r²SCAN predicts that the (10-10) surface of Nb4V2Mo3 in P-3m1 (3.9 Å film) has a work function of 4.09 eV.
GGA-PBEsol predicts that CeTeCl in P4/nmm has a density of states within about 0.2 eV of the Fermi level of 2.866 states/eV per atom, a spin polarisation near the Fermi level of 98.52 % and a largest spin moment on one atom of 0.952 μB.
HSE gives GaAl2N3 in P31m a calculated widest gap near the Fermi level of 4.771 eV and a calculated gap between filled and empty levels of 4.771 eV. As measured, GaAl2N3 (alloy, P63mc) has a band gap of 4.87 eV (film, optical transmittance and reflectance).
r²SCAN gives Ta_Nb (site 2 of 5) in Nb5CrCN5 in Pm (sublattice concentration 1/10) (remark: not the ground state) a substitution energy of 0.10 eV.
GGA-PBEsol gives HfTaCN in P3m1 a volume of 11.2 Å³/atom.
GGA-PBEsol predicts that the (001) surface of Y5Ir2 in C2/c (3.5 Å film) has a surface energy of 1.22 J/m2.
HSE gives a neutral Cl vacancy in MnN4H8Cl2 in C2/m (45-atom cell) a mean outward shift of the defect site's first shell of neighbours of 0.019 Å and a largest shift of a host atom of 0.149 Å.
HSE gives the (110) facet of Hf4CN3 in P4/mmm (11.3 Å slab) a density of states within about 0.2 eV of the Fermi level of 0.232 states/eV per atom.
GGA-PBEsol predicts that Cu2ZnIn2S5 in Cm has a volume of 20.5 Å³/atom.
optB88-vdW gives the (010) facet of GaAlB2P4 in Cm (7.0 Å slab) (remark: doubtful: it includes the strain energy of another functional's geometry) a surface energy of 1.04 J/m2.
PET-MAD-S 1.6 (machine-learned potential) predicts that Cs5KH4F2 in C2/m has a bulk modulus of 13 GPa.
PET-OMat-S (machine-learned potential) gives Bi_Se (next to 4 Cu) in ordered Cu2Te0.5Se2.5 in Pmmn (sublattice concentration 1/20) a substitution energy of 1.07 eV.
MACE-MPA-0+D3(BJ) (machine-learned potential) predicts that the (001) facet of cristobalite-type germanium oxide in P4_12_12 (9.0 Å slab) has a surface energy of 1.51 J/m2.
GAM predicts that Sc_Hf in HfSnO4 in I-4m2 (sublattice concentration 1/5) has a calculated widest gap near the Fermi level of 2.906 eV and a calculated gap between filled and empty levels of 0.000 eV.
GGA-PBEsol predicts that Zn4Sn3GeN8 in P1 has a hole mass (harmonic mean over directions) of 0.215 m_e and an energy of mixing from ZnGeN2 and ZnSnN2 in the Pna21 structure of 9.104 meV/atom.
TM gives a nanosheet of TaV3Te8 in R-3m (number of layers: 1) a net magnetic moment of 0.32 μB/atom.